Formula & Symmetry & System & measured & Method & Result \\
\hline
Ba3SSe2 & P-3m1 & N substituting for S, 1 in 4 & - & HSE06 & calculated widest band gap in the vicinity of the Fermi level 2.039 eV; calculated ε(lowest unoccupied) − ε(highest occupied) 2.039 eV; net spin magnetisation per cell 1 μB; maximum spin magnetic moment on a single atom 0.577 μB \\
Zn2CrAl3O8 & R-3m & - & - & HSE06 & calculated widest band gap in the vicinity of the Fermi level 5.164 eV; calculated ε(lowest unoccupied) − ε(highest occupied) 5.164 eV; maximum spin magnetic moment on a single atom 2.611 μB \\
RbGeF2Cl & P21/m & - & - & HSE06 & calculated widest band gap in the vicinity of the Fermi level 4.700 eV; calculated ε(lowest unoccupied) − ε(highest occupied) 4.700 eV \\
YVO4 & I41/amd & Br substituting for O, 1 in 24 & YVO4 (I41/amd): optical gap 3.78 eV (at an unstated temperature, by optical absorption, on a single crystal) & r2SCAN & calculated widest band gap in the vicinity of the Fermi level 2.398 eV; calculated ε(lowest unoccupied) − ε(highest occupied) 0.669 eV \\